SnGeSe4 in P2/m, sheet, 1 layer by LDA -> valence band maximum below the vacuum level 6.05 eV
NbGeCSi in P3m1, (11-20) surface plane, film 5.5 angstroms in thickness by PBEsol -> calculated electronic band gap 0.00 eV
FeBr3 in R-3 by rev-vdW-DF2 -> net spin moment 1.25 μB per atom
ZnSiN2 in R3m, (11-20) surface plane, film 4.6 angstroms in thickness by PBE -> calculated electronic band gap 1.03 eV
4H-SiC in P63mc, B at the Si position (BSi) (site 1 of 2), dopant: B, 25% by PBEsol -> calculated largest energy gap near the Fermi level 0.430 eV, calculated ε(lowest unoccupied) − ε(highest occupied) 0.000 eV [experiment: undoped SiC (4H, P63mc): band gap = 3.26 eV (indirect)]
SrBa3 in Fm-3m, neutral Sr-on-Ba antisite (SrBa) (next to 8 Ba), Ba-rich limit, 32-atom supercell by PBEsol -> E_form -0.06 eV
quartz (SiO2) in P3121 by PBE+D3 -> mean atomic volume 12.1 A^3/atom [experiment: volume = 12.56 Å³/atom (298 K, diffraction)]
Sn3Se2Te in Immm by PBE -> enthalpy of formation -0.36 eV atom⁻¹
Hg4SeTe2S in Pm by PBEsol -> K0 47 GPa
Ta2WNb3C3N3 in P31m, neutral Ta vacancy, 36-atom cell by r2SCAN (remark: doubtful: the average over energy may be far from the value at the Fermi level itself, and can even change the other way) -> density of states within about 0.4 eV of the Fermi energy 0.341 states/eV per atom
BaSrF4 in R-3m by PBEsol (remark: doubtful) -> direction-averaged hole mass mh (harmonic mean) 3.986 m0
Ga3In3P4As2 in P3m1, S at the As position (SAs) (next to 4 In), 1 out of 6 by PBE+D3 (remark: doubtful) -> total magnetic moment per cell 0.000 μB, maximum spin magnetic moment on a single atom 0.000 μB
VW3S8 in Pmm2, neutral W self-interstitial (W_i), 24-site supercell by PBE+D3(BJ) (remark: doubtful: the cells may differ in a second way, such as a distortion that only some of them made, so their differences needn't come from the stated change) -> largest displacement magnitude among host-lattice atoms 0.942 Å
MoW2TaS8 in P-6m2, neutral W vacancy (VW), 36-site supercell by PBE+D3(BJ) -> density of states within about 0.4 eV of the Fermi energy 0.380 states/eV per atom
Ag4Ga4S6TeSe in P1 by PBE -> enthalpy of formation -0.46 eV atom⁻¹
In3GaSe2S2 in R3m, neutral Ga vacancy, under +2.4% of biaxial strain in the (0001) plane (on the ordered crystal's own axes), 32-atom cell by rev-vdW-DF2 -> mean outward relaxation of the nearest neighbours around the defect 0.303 Å, largest displacement magnitude among host-lattice atoms 1.229 Å
Bi3SbSe3Te3, ultrathin sheet by RPBE (remark: doubtful) -> valence band maximum below the vacuum level 5.29 eV
SiP, As at the P position (AsP) (site 3 of 3) in a sheet, 1 out of 18 by LDA (remark: doubtful) -> valence band maximum below the vacuum level 5.95 eV
delafossite InCuO2 by PBEsol -> calculated largest energy gap near the Fermi level 0.204 eV, calculated ε(lowest unoccupied) − ε(highest occupied) 0.204 eV
bcc Fe, (001) surface plane, film 7.1 angstroms in thickness by r2SCAN -> vacuum work function 3.71 eV [experiment: work function = 4.67 eV ((001) face)]
CuAu-ordered GaAlAs2 in P-4m2, P substituting for As, 1 in 16 by SevenNet-0 (machine-learned potential) -> substitutional energy -0.22 eV
half-Heusler NiHfSi, (110) surface plane, film 4.0 angstroms in thickness by PBE (remark: doubtful: it includes the strain energy of another functional's geometry) -> surface energy per unit area 2.19 J/m2
La2AgCuSe4 in Pma2 by r²SCAN+D4 -> electron effective mass m* 0.40 m0
PdBi in P63/mmc, (10-10) surface plane, film 11.1 angstroms in thickness by PBE -> vacuum work function 4.21 eV